Computed values

At the DFT (r2SCAN) level, Cu3Si2 (space group R-3m, no. 166) shows a lattice constant a of 2.681 Å, a lattice constant c of 29.39 Å, a density of 6.719 g/cm³, a mean distance to the nearest neighbour of 2.467 Å, a shortest distance from Cu to its first shell of neighbours of 2.456 Å and a longest distance from Cu to its first shell of neighbours of 2.681 Å.

At the DFT-PBEsol level, TiGa2Al2O8 (space group C2/m, no. 12) shows a mean electronic relative permittivity of 4.118 and a long-wavelength refractive index (mean over directions) of 2.029.

According to DFT (r2SCAN), ZrCuSn (space group P63mc) (+1.5% biaxial strain in the (0001) plane, other dimensions held) has a mean distance to the nearest neighbour of 2.727 Å, a shortest distance from Cu to its first shell of neighbours of 2.656 Å and a longest distance from Cu to its first shell of neighbours of 2.869 Å.

According to DFT (r2SCAN), HfTaZnGa (space group I-4m2) has a lowest optical phonon at the zone centre (negative if imaginary) of 107.0 cm⁻¹.

At the PBEsol+D3(BJ) level, AlBP2 (space group P3m1) (+2% uniaxial strain along [11-20]) (remark: doubtful: the gap is so narrow that the bands may be crossed or inverted) shows a calculated band gap of 0.1 eV.

According to mTASK, ZnPbCd2STe3 (space group Amm2, no. 38) has a mean electron effective mass of 0.32 electron masses.

At the DFT-PBEsol level, ZnRhNb (space group I4mm, no. 107) (remark: without LO-TO splitting) shows a highest zone-center phonon frequency of 241 cm⁻¹.

At the DFT-PBEsol level, Pt5ZrAs (space group P4/mmm, no. 123) shows a resistivity at 300 K of 53 μΩ cm.

According to hybrid DFT (HSE06), TaCaP2 (space group R-3m, no. 166) has a density of states within about 0.2 eV of the Fermi level of 0.444 states/eV per atom and a mean Fermi velocity of 5.190 10⁵ m/s.

According to hybrid DFT (HSE06), NaAgTe (space group P4/nmm) has a lattice constant a of 4.551 Å, a lattice constant c of 7.486 Å, a density of 5.536 g/cm³ and a mean distance to the nearest neighbour of 3.008 Å.

At the DFT (LDA) level, hexagonal-diamond Ge (space group P63/mmc, no. 194) (+2% uniaxial strain parallel to [1-100]) (remark: without LO-TO splitting) shows a highest zone-center phonon frequency of 291 cm⁻¹. In experiments on unstrained Ge (4-layer polytype, P63/mmc), the highest zone-centre phonon is 299 cm⁻¹ (powder, Raman).

At the DFT (r2SCAN) level, In2CuPSe2 (space group I-4m2, no. 119) (under 2 GPa pressure) (remark: without LO-TO splitting) shows a highest zone-center phonon frequency of 326 cm⁻¹.

According to hybrid DFT (HSE06), ZrLiKF6 (space group P312, no. 149) has an elastic constant C33 of 32.42 GPa, an elastic constant C44 of 12.40 GPa, a Poisson's ratio (Hill average) of 0.293, a longitudinal speed of sound in a polycrystal of 3.836 km/s, a transverse speed of sound in a polycrystal of 2.077 km/s and an elastic Debye temperature of 271.6 K.

At the PET-MAD-S 1.6+D3(BJ) (machine-learned potential) level, Rb4ClBr3 (space group Pm-3m) (-1.2% uniaxial strain along [110]) shows an energy relative to the unstrained cell of 0.258 meV/atom and a uniaxial stress, positive in tension of -0.175 GPa.

According to DFT-PBEsol, Rh2AlSi (space group P4/mmm, no. 123) has a lowest optical phonon at the zone centre (negative if imaginary) of 78.34 cm⁻¹.

At the hybrid DFT (HSE06) level, Cu2Ti3Hf (space group P4mm, no. 99) (remark: doubtful: it includes the strain energy of another functional's geometry) shows a formation energy of -0.1 eV per atom.

At the r²SCAN+SOC level, Zn4Rh2La (space group I4/mmm, no. 139) shows a formation energy of -0.4 eV per atom.

According to DFT-PBEsol, GaAgSe2O8 (space group C2/m, no. 12) has a bulk modulus of 45 GPa.

According to DFT (r2SCAN), SnCuCl6 (space group R-3, no. 148) has a lowest optical phonon at the zone centre (negative if imaginary) of -510.6 cm⁻¹.

According to MACE-MPA-0 (machine-learned potential), Rh3Pt6Zn2Cd (space group C2/m) has a transverse speed of sound in a polycrystal of 2.231 km/s and an elastic Debye temperature of 301.6 K.

At the PET-OMat-S+D3(BJ) (machine-learned potential) level, MgHg2Cl6 (space group C2/m) shows a formation energy of -1.3 eV per atom.

According to MACE-MPA-0 (machine-learned potential), Ta4Pd3Pt3 (space group Cmmm) has a transverse speed of sound in a polycrystal of 2.032 km/s and an elastic Debye temperature of 268.3 K.

According to DFT (r2SCAN), VP2 (space group C2/m, no. 12) (+1.6% uniaxial strain parallel to [001]) (remark: without LO-TO splitting) has a highest zone-center phonon frequency of 439 cm⁻¹.

According to DFT (r2SCAN), Ga2MnBaGe (space group P4/mmm, no. 123) (remark: without LO-TO splitting) has a highest zone-center phonon frequency of 327 cm⁻¹.